NbWMoSi6 in #44, pressure: 8 GPa
functional: DFT-PBE
atomic volume: 13.5 Å³/atom

Ni2GeSi in #26, -3% [100] uniaxial strain
functional: DFT-PBEsol
atomic volume: 12.4 Å³/atom

InBNP in P3m1, at 5 GPa
functional: DFT-PBE
elastic stiffness coefficient c44: 45.57 GPa

Fe2Pt3Ni3 in P4mm
functional: PET-OMat-S (machine-learned potential)
modulus of rigidity (Hill average): 90.18 GPa
isotropic Young's modulus in the Voigt–Reuss–Hill (VRH) scheme: 222.1 GPa
elastic stiffness coefficient c11: 230.8 GPa
elastic stiffness coefficient c12: 101.2 GPa
elastic stiffness coefficient c13: 97.42 GPa
elastic stiffness coefficient c33: 192.1 GPa

SnSb2O4 in #166, pressure: 0.5 GPa
functional: r2SCAN+D3(BJ)
atomic volume: 15.5 Å³/atom

Li2SrTa2S7 in I4/mmm
functional: DFT-PBE
atomic volume: 20.9 Å³/atom

Ba3FeN3 in P63/m, -4.5% biaxial strain in the (0001) plane
functional: MACE-MPA-0 (machine-learned potential)
atomic volume: 21.8 Å³/atom

MoReP2Cl2 in #8, under biaxial strain of -4.5% in the (100) plane
functional: r2SCAN+rVV10
density of states N(E) averaged over approximately EF ± 0.2 eV: 0.466 states/eV per atom

Pb2AsTaO6 in #38, +1% [001] uniaxial strain
functional: DFT-PBEsol
maximum distance from As to its first-shell neighbors: 1.794 Å
average transverse strain: -0.121 %

NbTaAl6 in C2/m, -1% biaxial strain in the (001) plane
functional: DFT-PBE
density of states N(E) averaged over approximately EF ± 0.2 eV: 0.139 states/eV per atom
energy relative to the unstrained structure: 2.926 meV atom⁻¹
mean in-plane stress (negative in compression): -2.889 GPa

Hf2Zr3O10 in #12
functional: MACE-MPA-0 (machine-learned potential)
enthalpy of formation: -3.53 eV per atom

CuSnO2 in Imma
functional: PBE+D3(BJ)
enthalpy of formation: -0.81 eV per atom

Mg3Zn5SSe7 in #6
functional: TPSS
electron band mass: 0.15 m_0

Sn2GeSi in #160, pressure: 0.5 GPa
functional: PBEsol0
calculated band gap Eg: 1.10 eV

boron nitride in #42
functional: HSE06@PBE
calculated lowest direct band-gap energy E_dir: 5.918 eV
experimental value: BN (hexagonal layered, P63/mmc): smallest direct gap 6.36 eV (film, 300 K, photocurrent excitation spectroscopy)

AuNi3 in #221
functional: MACE-MPA-0 (machine-learned potential)
minimum optical phonon frequency ω_min at the Γ point (imaginary modes negative): 121.8 cm^-1

Nb4AsP3 in #5, under biaxial strain of +1% in the (001) plane
functional: DFT-PBE
atomic volume: 16.7 Å³/atom

HfTiO4 in I-4m2
functional: RPBE
remark: without LO-TO splitting
highest phonon wavenumber at q = 0 (without LO–TO splitting): 642 cm^-1

Ga5P2As3 in #44, +1% [010] uniaxial strain
functional: GFN1-xTB (tight binding)
atomic volume: 23.4 Å³/atom

Ga2NP in #187
functional: rev-vdW-DF2
enthalpy of formation: 0.34 eV per atom

NiAs-type MnSb in P63/mmc
functional: DFT-PBE
atomic volume: 20.4 Å³/atom
experimental value: volume 21.57 Å³/atom (diffraction)

B1 silver bromide
functional: GW (G0W0@PBE)
calculated lowest direct band-gap energy E_dir: 3.824 eV
experimental value: AgBr (phase not stated): smallest direct gap 4.44 eV (4.2 K, exciton peak plus binding energy, optical absorption)

ZrMo3S8 in #25, under biaxial strain of +2.4% in the (010) plane
functional: GFN1-xTB (tight binding)
remark: doubtful: it relaxed to a cell whose proportions differ from the given one's by over 8%
energy relative to the unstrained structure: 11.28 meV atom⁻¹
mean in-plane stress (negative in compression): 3.875 GPa

Zn2AsI in #160
functional: r2SCAN+D3(BJ)
remark: doubtful: it includes the strain energy of another functional's geometry
enthalpy of formation: -0.41 eV per atom